Computed values

formula  symmetry  case  method  result  observed
(101)-oriented tetraphosphorus trisulfide surface  Pnma, orthorhombic  -  r2SCAN+rVV10  surface energy 0.13 J/m2  -
aragonite-type lanthanum orthoborate  -  -  phonons at Γ and the response to a field (r2SCAN)  static dielectric constant εs (AMSET input) 14.1; effective polar-mode energy Epo 52 meV  -
Cu2Al6O17B4  Cm, monoclinic  -  r2SCAN+U  crystallographic density Dx 3.16 g/cm3; formation energy with respect to competing phases 8 meV per atom  -
(201)-oriented La4S3 surface  Cmmm, orthorhombic  -  r2SCAN  surface energy 0.65 J/m2  -
ZnGaPS  R3m  -  strained cells' levels (r2SCAN, without spin-orbit coupling)  electron deformation potential 2.5 eV  -
ZrLa3O  Pm-3m, cubic  -  r2SCAN with the coupling to phonons  r2SCAN electronic specific heat coefficient γ, including any spin-orbit correction 20.21 mJ/(mol K²)  -
Mn2VB4  Immm, orthorhombic  -  r2SCAN  crystallographic density Dx 5.94 g/cm3; formation energy with respect to competing phases -13 meV per atom; cohesive energy (E_coh) 5.76 eV per atom; DOS(EF) 0.25 per eV per atom  -
Ti2S  Pnnm  -  r2SCAN  crystallographic density Dx 4.84 g/cm3; formation energy with respect to competing phases -46 meV per atom; cohesive energy (E_coh) 5.32 eV per atom; DOS(EF) 0.62 per eV per atom  density 4.6 g/cm³
Sn3GeO8  Immm, orthorhombic  -  r2SCAN, at 300 K with vibrations  equilibrium volume at 300 K (r2SCAN + phonons) 11.48 Å³/atom  -
Ba2PdSn6  P-3m1  -  r2SCAN  total magnetic moment per atom 0.00 μB/atom  -
RbScS2O8  P-3m1, trigonal  -  r2SCAN+rVV10  total magnetic moment per atom 0.00 μB/atom  -
(001)-oriented AlCa3As3 surface  Pnma, orthorhombic  -  r2SCAN  surface energy 0.63 J/m2  -
Al2Co3B2  Cmmm, orthorhombic  gap: HSE06, wavelength: 248, period: 100, width: 30, height: 200  r2SCAN, with independent particles  real part of the film's complex refractive index at 248 nm 2.74; film extinction coefficient at 248 nm 1.78  -
hexagonal tricobalt nitride  -  -  r2SCAN  total magnetic moment per atom 0.00 μB/atom  -
Au2BaSiSe4  C222_1, orthorhombic  carriers: electrons  HSE06 with spin-orbit coupling where it matters, over all directions  effective mass of electrons 0.32 m0  -
(010)-oriented SrMo2O12As2 surface  P2_1/c, monoclinic  -  r2SCAN  surface energy 0.36 J/m2  -
(20-1)-oriented Cu2CoSc8 surface  C2/m, monoclinic  -  r2SCAN  surface energy 1.42 J/m2  -
MnAuSn  F-43m  (111) surface  r2SCAN  surface energy 1.00 J/m2  -
CuHg2AlS4  I-4  -  r2SCAN, at 300 K with vibrations  equilibrium volume at 300 K (r2SCAN + phonons) 22.02 Å³/atom  -
Al4CdAs4Se  R3m, rhombohedral  -  r2SCAN+rVV10  r2SCAN-BTE phonon thermal conductivity at 300 K, maximised over all directions 20.89 W/mK  -
Cs2AgSbCl6 double perovskite  Fm-3m  -  rev-vdW-DF2  atomic volume 30.4 Å³/atom  volume 30.32 Å³/atom (213 K, diffraction)
La5Sn2Bi2  Cmce  -  r2SCAN  formation energy from the elements -1.07 eV per atom  -
ThGeS  I4/mmm  (001) surface  r2SCAN  vacuum work function 4.03 eV  -
TaRhO4  I4_1md, tetragonal  -  HSE06  calculated direct band gap 2.75 eV  -
double perovskite InKCs2F6  -  -  r2SCAN  crystallographic density Dx 4.47 g/cm3; formation energy with respect to competing phases -39 meV per atom; cohesive energy (E_coh) 4.01 eV per atom  -
GaNiSc2Ge5  Amm2, orthorhombic  -  r2SCAN  incompressibility 94 GPa  -
Ca3YMn3O15B4  Pm, monoclinic  -  r2SCAN+U  largest atomic magnetic moment 3.31 μ_B; μ_0M_s 0.49 T; energy gain of the FM state over the most stable alternative spin configuration 1 meV per magnetic atom  -
V2GaC  P63/mmc  -  r2SCAN  atomic volume 11.8 Å³/atom  -
ZrHf4N5  R3m, rhombohedral  -  r2SCAN  atomic volume 11.7 Å³/atom  -
SnGa4S8  R3m, rhombohedral  -  HSEsol  total magnetic moment per atom 0.00 μB/atom  -
rhombohedral tetraaluminium tricarbide  -  -  Boltzmann equation in the hybrid HSE06  proportion of lattice thermal conductivity due to interband phonon tunnelling at 300 K (Boltzmann transport, HSE06) 1.17 %; anisotropy factor κ_lat(max)/κ_lat(min) at T = 300 K from the BTE with the HSE06 hybrid functional 1.02; κL along the lowest-κ direction at 300 K (HSE06, BTE) 28.88 W/mK; mean relative phonon linewidth at 300 K (BTE, HSE06) 1.19 %; average lattice thermal conductivity at 300 K (HSE06) 29.3 W/mK  -
Ni3(AsO4)2  Cmce  -  r2SCAN+U  mean free path at which the normalized cumulative κph reaches 0.5 at 300 K in r²SCAN+U BTE calculations 80.2 nm; Γ_4ph/Γ_total of heat-carrying phonons at 300 K (r2SCAN+U, BTE) 3.0 %  -